DFT results

GaInN2 [No. 156], under 6 GPa pressure / GW (G0W0@PBE) / theoretical bandgap energy: 1.1 eV; vs experiment: In0.5Ga0.5N (alloy, wurtzite, P63mc): band gap = 1.75 eV (film, 295 K, optical absorption)
TiWSi4 [No. 67] / SCAN / DOS near E_F (about ±0.4 eV): 0.309 states/eV per atom
WSSe, 2D slab, biaxial in-plane strain ε = +1.6% / Stillinger-Weber (force field) (remark: without LO-TO splitting) / highest-frequency Γ mode without LO–TO splitting: 483 1/cm
Cs2GeCl3I3 [R3m] / GGA-PBEsol / heat of formation: -1.3 eV/atom
VWS2Se2 [No. 156] / optB88-vdW / net spin moment: 0.1 Bohr magnetons per atom
ZnCd3Se4 [No. 156], [11-20]–[1-100] shear strain: +3% / WC / theoretical E_g^dir: 0.600 eV
LiCuZrS3 [Cmcm], +2.25% biaxial strain in the (001) plane / GGA-PBE / mean atomic volume: 19 Å³/atom
Pb6SeTe5 [No. 10], [100]–[001] shear strain: +4.5% / GGA-PBEsol / ΔE vs. the undeformed cell: 9.685 meV/atom / tangential stress: 2.167 GPa
WRuO5 [No. 107] / GGA-PBE / mean atomic volume: 17 Å³/atom
Ge3Si3N8 [No. 166], uniaxial [0001] strain of -1.2% / GGA-PBEsol / ΔE vs. the undeformed cell: 2.648 meV/atom / stress along the uniaxial loading direction (positive for tension): -7.560 GPa
ZnK6S4 [No. 186], uniaxial [11-20] strain of -1.5% / MACE-MPA-0 (machine-learned potential) / mean atomic volume: 29 Å³/atom
MgPbSSe [No. 160] / AM05 / theoretical bandgap energy: 1.8 eV
SnGe3Si [No. 160] / PET-MAD-S 1.6 (machine-learned potential) / lowest zone-centre optic mode frequency (negative when imaginary): 36.13 1/cm
WC [No. 160], -3.6% (0001) biaxial strain / LDA / mean atomic volume: 10 Å³/atom; vs experiment: unstrained WC (P-6m2): volume = 10.38 Å³/atom (300 K, diffraction)
NbTaTiC3 [No. 164], ordered, space group P-3m1, 33% unlike pairs / PET-OMat-S (machine-learned potential) / Hill shear modulus: 174.2 GPa / E_Hill: 433.1 GPa / maximum zone-centre phonon frequency ω_max of the modelled cell: 674.4 1/cm / E − E(P3m1 ordering): 0.827 meV/atom
ReMoSe4, 2D slab, biaxial in-plane strain ε = +2% / WC / DOS near E_F (about ±0.2 eV): 0.492 states/eV per atom
MoSSe, 2D slab, uniaxially strained in-plane by -0.75%, normal to a shortest lattice vector / GGA-PBEsol (remark: doubtful) / m_e*: 0.70 m_0
MnS [No. 225] / GGA-PBEsol (remark: not the ground state; doubtful) / heat of formation: -0.5 eV/atom; vs experiment: MnS (amorphous): formation enthalpy = -51.1 kcal/mol (298 K, precipitated)
PbEuTe2 [No. 166] / SevenNet-0 (machine-learned potential) / C44: 28.26 GPa
B2 CoAl [No. 221] / GGA-PBE / mean atomic volume: 12 Å³/atom
SrCu2As2 [P-3m1], +1.2% biaxial strain in the (0001) plane / GGA-PBEsol / DOS near E_F (about ±0.2 eV): 0.713 states/eV per atom / ΔE vs. the undeformed cell: 1.450 meV/atom / direction-averaged in-plane stress σ_ip (positive for tension): 0.862 GPa
IrPtRu2Si4 [No. 6] / r²SCAN / DOS near E_F (about ±0.2 eV): 0.222 states/eV per atom
CdK4P2 [No. 166], lattice fixed to that of K4ZnP2 / GGA-PBE (remark: doubtful) / low-frequency dielectric constant: 8
Pt2Mn3W3 [No. 187], +3% (11-20) biaxial strain / LAK / DOS near E_F (about ±0.2 eV): 0.829 states/eV per atom
Ti2WHfO8 [No. 65], uniaxial [100] strain of -3% / r²SCAN / longest center-to-vertex distance in the O coordination polyhedron: 2.099 Å / ⟨ε_⊥⟩: 0.495 %
SnCdMgGeO6 [No. 146], uniaxial [1-100] strain of +1% / RPBE / harmonic average of the effective mass of holes over crystal directions: 2.028 m_0
VScBa2N4 [No. 99], -3.6% (100) biaxial strain / GGA-PBE / DOS near E_F (about ±0.2 eV): 0.150 states/eV per atom / ΔE vs. the undeformed cell: 15.56 meV/atom / direction-averaged in-plane stress σ_ip (positive for tension): -4.490 GPa
δ-Ga2O3 / HSE06@PBE / theoretical E_g^dir: 4.293 eV; vs experiment: Ga2O3 (β, C2/m): smallest direct gap = 4.9 eV (ARPES)
Pd2InAl3 [Fmm2] / MACE-MPA-0 (machine-learned potential) / Hill shear modulus: 32.76 GPa / E_Hill: 88.32 GPa
V3BiSb [R-3m] / GGA-PBE / max. atomic spin moment m_s: 0.000 μB
ZnHgS2 [No. 3] / GGA-PBEsol / heat of formation: -0.4 eV/atom
TiF3, 2D slab, biaxial in-plane strain ε = -2% / MACE-MPA-0 (machine-learned potential) / ΔE vs. the undeformed cell: 0.824 meV/atom / average in-plane stress (tensile positive): -0.268 N/m